DFT results

Compound & Space group & System & Theory & Remark & Atomic volume [A^3/atom] & experiment \\
\hline
In4Al2P3Sb3 & P3m1 & -0.8% uniaxial strain along [11-20] & mBEEF & - & 28.3 & - \\
InAl4N2Sb3 & R3m & - & HSEsol & - & 21.4 & - \\
tetragonal Ba-Sn-Pd compound BaSn₃Pd & I4mm & - & r²SCAN & - & 27.3 & - \\
monoclinic Cu₂MgSeSiTe₃ & Cm & - & HSE06 & - & 26.5 & - \\
rhombohedral calcium nickel silicide (CaNi₂Si) & R3̄m & - & r²SCAN & - & 16.8 & CaNi2Si (P63/mmc): volume 17.16 Å³/atom (diffraction) \\
Mg2YBiO6 & R3 & - & PET-OMat-S (machine-learned potential) & - & 12.6 & - \\
monoclinic C₂ClFLa₂N₄ & Pm & - & PBEsol & - & 14.9 & - \\
rhombohedral LiNSTh & R3̄m & - & optB88-vdW & - & 17.9 & - \\
hexagonal La-Pt-Ga compound LaPtGa & P6₃/mmc & - & vdW-DF2 & - & 25.1 & - \\
orthorhombic ordered In₀.₂Al₀.₈Sb & Imm2 & +3% (001) biaxial strain & r²SCAN & - & 31.4 & - \\
PdPt2Te3Se3 & R3 & - & r2SCAN+rVV10 & - & 22.4 & - \\
Cd5S3Se2 & I-4m2 & -2% uniaxial strain along [001] & SevenNet-l3i5 (machine-learned potential) & - & 27.5 & - \\
monoclinic Br₂CdCl₂K₂ & C2/m & -1.5% (001) biaxial strain & HSE06 & - & 30.9 & - \\
hexagonal Y-Pd-Al compound Y₃PdAl₅ & P6̄2m & - & PET-MAD-S 1.6 (machine-learned potential) & - & 20.6 & - \\
tetragonal scandium telluride (Sc₂Te) & P4/nmm & - & AM05 & - & 24.6 & - \\
SrAl2SnSi & I4mm & - & HSE06 & doubtful: it relaxed to a cell whose proportions differ from the given one's by over 8% & 23.9 & - \\
tetragonal silver zinc lead telluride (Ag₂ZnPbTe₄) & I4̄2m & - & SevenNet-l3i5 (machine-learned potential) & - & 34.4 & - \\
Heusler Ag₂InLa & - & - & SCAN+rVV10 & - & 22.8 & volume 22.90 Å³/atom (diffraction) \\
tetragonal palladium nickel germanide (PdNi₃Ge₂) & P4mm & - & PET-OMat-S (machine-learned potential) & - & 13.2 & - \\
orthorhombic ordered PbSe₀.₈Te₀.₂ & Immm & - & PBEsol & - & 29.4 & - \\
orthorhombic AlBP₂ & Pmc2₁ & - & PET-OMAD-S (machine-learned potential) & - & 15.6 & - \\
hexagonal Ba₂BiLi₂Sb & P6̄m2 & - & HSE06 & - & 32.5 & - \\
monoclinic AsBa₄Cl₂Rh & P2/m & - & PBEsol & - & 33.4 & - \\
trigonal CGe₄Sn₃ & P3m1 & -1% axial strain in the [0001] direction & PET-OMAD-S (machine-learned potential) & - & 23.6 & - \\
C15 YIr2 & Fd-3m & - & PBEsol & - & 17.5 & volume 17.75 Å³/atom (diffraction) \\
rhombohedral cobalt aluminum fluoride (CoAlF₆) & R3̄ & - & r²SCAN & - & 11.3 & - \\
monoclinic As₃Ga₃InN & Pm & - & WC & - & 21.0 & - \\
rhombohedral CdHgSeTe & R3m & - & HSE06 & - & 32.2 & - \\
WC-type zirconium monosulfide & - & +2% (101̄0) biaxial strain & PET-OMAD-S (machine-learned potential) & - & 17.7 & unstrained ZrS (P4/nmm): volume 19.88 Å³/atom (diffraction) \\
SrCaO2 & R-3m & -1.5% biaxial strain in the (11-20) plane & rigid-ion Morse (force field) & - & 14.9 & - \\
Ga2AlPAs2 & P3m1 & at 8 GPa & SevenNet-l3i5 (machine-learned potential) & - & 20.5 & - \\
cinnabar (mercury(II) sulfide) & - & - & HSE06+D3(BJ) & - & 23.0 & volume 23.55 Å³/atom (diffraction) \\